compound & space group & case & observed & theory & remark & theoretical E_gap [eV] \\
\hline
Nb₂B₃(001) surface & Cmcm & thickness t = 6.2 Å & - & r²SCAN+SOC & - & 0.00 \\
Sn₂SrGe₂(101̄1) surface & P3̄m1 & thickness t = 10.6 Å & - & HSE12s+SOC & - & 0.00 \\
IrPTe(001) surface & P2₁3 & thickness t = 9.0 Å & - & hybrid DFT (HSE06) & - & 0.73 \\
CuPdHf & - & thin (110)-oriented layer, thickness of about 7 Å, with substitution of the outermost Cu by Co & - & hybrid DFT (HSE06) & - & 0.00 \\
Cu3Au-type Pt₃V(311) surface & - & thickness t = 4.7 Å & - & hybrid DFT (HSE06) & - & 0.00 \\
Pt₃RhCoLa & Imma & - & - & r²SCAN+rVV10 & not the ground state & 0.00 \\
TaGaO₄(110) surface & C2/m & thickness t = 10.8 Å & bulk TaGaO4 (P2/c): band gap 4.61 eV (powder, diffuse reflectance) & HSE12s & - & 5.57 \\
Ir₄In₂CaGe₄ & - & thin (001)-oriented layer, approximately 13 Å thick, indexed in the ordered unit cell, with Sn on the outermost Ge sites & - & DFT-LDA & - & 0.00 \\
BaAu2VSe4 & I222 & (001) surface, 8.3 Å film & - & DFT (r2SCAN) & - & 0.20 \\
ZrHfN₂O & I4mm & - & - & DFT (r2SCAN) & - & 2.19 \\
RhO2 & Pa-3 & - & - & WC & - & 0.00 \\
Sc2V2AsP3O16 & Cm & - & - & hybrid DFT (HSE06) & - & 3.37 \\
TiAu2Al & Fm-3m & (110) surface, 11.3 Å film & - & hybrid DFT (HSE06) & - & 0.00 \\
V₂O₃(100) surface & C2/m & thickness t = 9.9 Å & bulk V2O3 (phase not stated): band gap 0.6 eV (approximate, insulating phase below about 150 K) & TASK & - & 0.00 \\
BiUTe(001) surface & P4/nmm & thickness t = 8.9 Å & - & DFT-LDA & - & 0.00 \\
GaAg₂AuLa₄(112̄0) surface & R3̄m & thickness t = 7.9 Å & - & hybrid DFT (HSE06) & - & 0.00 \\
Cu₄Ag(110) surface & I4/mmm & thickness t = 7.5 Å & - & GAM & - & 0.00 \\
Cu₃Pt₃Ti₂(101̄0) surface & R32 & thickness t = 10.1 Å & - & hybrid DFT (HSE06) & - & 0.00 \\
In₅NiY₃ & P6̄2m & - & - & HSEsol & - & 0.00 \\
ZnSc₃N(110) surface & Cmcm & thickness t = 9.4 Å & - & HISS & - & 0.00 \\
BiInAu & R3̄m & - & - & hybrid DFT (HSE06) & - & 0.00 \\
Sn₂MnY₆(101̄0) surface & P6̄2m & thickness t = 7.0 Å & - & hybrid DFT (HSE06) & - & 0.00 \\
CrV₇(100) surface & I4/mmm & thickness t = 10.4 Å & - & hybrid DFT (HSE06) & - & 0.00 \\
PtIr₅(100) surface & Cmmm & thickness t = 5.8 Å & - & HSEsol & - & 0.00 \\
Zn₂CaRb₂Se₄(010) surface & C2/m & thickness t = 4.1 Å & - & DFT (PBEsol) & - & 2.30 \\
AlSb(100) surface & P4₂/mnm & thickness t = 11.2 Å & bulk AlSb (zincblende, F-43m): band gap 1.58 eV (300 K) & hybrid DFT (HSE06) & - & 0.75 \\
Ir₅Mo₄V(101) surface & P4/mmm & thickness t = 10.8 Å & - & HISS & - & 0.00 \\
BaAgSi & P213 & - & - & DFT-LDA & - & 0.00 \\
Co₂NiGe₂ & P6̄m2 & - & - & PBEsol+DMFT & not the ground state & 0.00 \\
AgYSSe(101̄1) surface & R3̄m & thickness t = 11.2 Å & - & HISS & - & 2.57 \\
PtRb₂As₂(100) surface & Cmcm & thickness t = 9.9 Å & - & DFT (PBEsol) & - & 0.00 \\
ordered In₀.₆Ga₀.₄Sb(100) surface & I4̄m2 & thickness t = 6.7 Å & - & DFT (PBEsol) & - & 0.00 \\